Simulation summary

bismuth(III) bromide [C2/m], (001)-plane biaxial strain: +1%
functional: r2SCAN+rVV10
V/N: 35.8 Å³/atom
observed: unstrained BiBr3 (C2/m): volume 36.37 Å³/atom (diffraction)

AlB2-type niobium diboride [P6/mmm], (10-10)-plane biaxial strain: -0.8%
functional: rev-vdW-DF2
V/N: 9.2 Å³/atom

zirconium monosulfide [I4_1md]
functional: BLYP
V/N: 18.9 Å³/atom
observed: ZrS (P4/nmm): volume 19.88 Å³/atom (diffraction)

AgAlScZn [F-43m]
functional: DFT-HSE06
V/N: 17.2 Å³/atom

CeMnGe [P4/nmm]
functional: DFT-r2SCAN
V/N: 19.2 Å³/atom

WRh [Pmma]
functional: WC
V/N: 14.6 Å³/atom

PdPt2As2 [R-3m]
functional: PET-OMat-S (machine-learned potential)
V/N: 17.9 Å³/atom

Al2MoRu3 [P4/mmm]
functional: SevenNet-l3i5 (machine-learned potential)
V/N: 14.3 Å³/atom

Ag5GaSr [I-4m2]
functional: SevenNet-l3i5 (machine-learned potential)
V/N: 20.6 Å³/atom

B2PAs [P-4m2], at 16 GPa
functional: PET-MAD-S 1.6 (machine-learned potential)
V/N: 11.6 Å³/atom

Hf2InMg [Fm-3m]
functional: r2SCAN-L
V/N: 21.0 Å³/atom

Li2NaO9Ta3 [P-3m1]
functional: DFT (LDA)
V/N: 12.1 Å³/atom